First-principles data

Crystal; Symmetry; Functional; Remark; Calculated energy gap [eV]; expt.
hexagonal antiperovskite Ba3SbN; P63/mmc; r2SCAN; -; 1.12; -
Li2ZrN2; P-3m1; r2SCAN; -; 2.12; -
SiP; P63/mmc; r2SCAN; -; 0.84; SiP (Cmc21): band gap 1.71 eV
half-Heusler ZrCoBi; -; HSE06; -; 1.33; -
K2GeSe3; P-1; HSE06; -; 2.70; -
Sm3Rh2Ge3; Cmcm; HSE06; 4f levels left out; 0.00; -
MgZn2Se3; Cc; HSE06; -; 2.73; -
CrGe; P213; r2SCAN; -; 0.00; -
wurtzite ZnTe; P63mc; HSE06; -; 2.35; ZnTe (P63mc): band gap 2.3 eV (nanostructure, micro-photoluminescence of single nanowires at room temperature)
α-Sb2O3; -; HSE06; -; 4.34; optical gap 4.0 eV (roughly, for indirect transitions, at an unstated temperature, by optical measurements)
RbIrS2; R-3m; HSE06; -; 2.28; -
Ti2SnO6; P-31m; HSE06; -; 3.47; -
Ta4Fe2N; Fd-3m; r2SCAN; -; 0.00; -
Ca2Ta2O7; Cmcm; HSE06; -; 4.43; -
AgFeF5; C2/c; HSE06; -; 2.94; -
ZnIn2SnO6; R3; HSE06; -; 3.00; -